DFT results

Compound & Symmetry & System & experimental value & Method & Remark & Result \\
\hline
NaLiRaSnTe$_4$ & #82 & - & - & PET-MAD-S 1.6 (machine-learned potential) & - & shear modulus (Hill average) 9.43 GPa; Young's modulus (Hill average) 24.78 GPa; elastic constant C11 41.60 GPa; elastic constant C12 19.08 GPa; elastic constant C13 14.90 GPa; elastic constant C33 25.90 GPa \\
In$_4$HgS$_3$ & #13 & - & - & PET-OMAD-S (machine-learned potential) & - & volume 23 Å³/atom \\
Mo2VSe6 & C2/m & - & - & PBEsol+DMFT & - & largest lasting moment of a d shell in the paramagnet 0.642 μB; largest instantaneous moment of a d shell 1.876 μB; mass enhancement of the quasiparticles 1.481 \\
α-CF4 & C2/c & at 1 GPa & - & rVV10 & doubtful & hole mass (harmonic mean over directions) 6.808 m_e \\
C$_4$H$_3$N$_3$ & #7 & - & a = 5.723, b = 3.696, c = 10.244 Å (158 K, on the paper's own axes) & HSE06+D3 & doubtful: two programs disagree under rVV10 & lattice constant b 3.809 Å \\
Co3Ni & P-6m2 & +1% biaxial strain in the (0001) plane, other dimensions held & - & PET-OMat-S (machine-learned potential) & - & energy relative to the unstrained cell 2.806 meV/atom; mean in-plane stress, positive in tension 4.079 GPa \\
Y$_3$Zn$_2$Ga & #164 & +1.6% biaxial strain in the (0001) plane & - & PBEsol & - & density of states within about 0.2 eV of the Fermi level 0.917 states/eV per atom; energy relative to the unstrained cell 5.496 meV/atom; mean in-plane stress, positive in tension 2.423 GPa \\
Hf2TiIrO8 & C2/m & -4.5% biaxial strain in the (001) plane & - & r²SCAN & - & lattice constant a 8.980 Å; lattice constant b 6.014 Å; lattice constant c 4.972 Å; density 8.968 g/cm³; mean distance to the nearest neighbour 1.973 Å; shortest distance from Ir to its first shell of neighbours 1.972 Å \\
Pb$_2$FeBiO$_6$ & #225 & - & - & AM05 & - & calculated band gap 0.0 eV \\
P2O2Te & I4/mmm & - & - & PBEsol & - & lowest optical phonon at the zone centre (negative if imaginary) -382.1 cm⁻¹ \\
Ge$_5$C$_7$ & #8 & -3.6% biaxial strain in the (001) plane, other dimensions held & - & PBEsol & - & density of states within about 0.4 eV of the Fermi level 0.204 states/eV per atom; mean in-plane stress, positive in tension -17.59 GPa \\
ordered Zr$_{0.2}$Ti$_{0.8}$Te$_2$ & #164 & - & - & HISS & - & calculated band gap 0.0 eV \\
Ca2Rh3Zn & R-3m & - & - & r²SCAN & - & volume 18 Å³/atom \\
CdSn$_3$O$_4$ & #99 & - & - & r²SCAN+rVV10 & - & volume 17 Å³/atom \\
B19 TiAu martensite & - & - & ordered moment = 0.15 μB (for Ti, at 2 K, by neutron diffraction, on a polycrystal) & r²SCAN & - & density of states within about 0.2 eV of the Fermi level 0.758 states/eV per atom; mean Fermi velocity 3.623 10⁵ m/s; spin polarisation near the Fermi level 5.52 %; largest spin moment on one atom 0.897 μB \\
tetragonal scheelite BiVO$_4$ & - & -3% uniaxial strain along [001], other dimensions held & - & GLLB-SC & - & calculated smallest direct gap 3.382 eV \\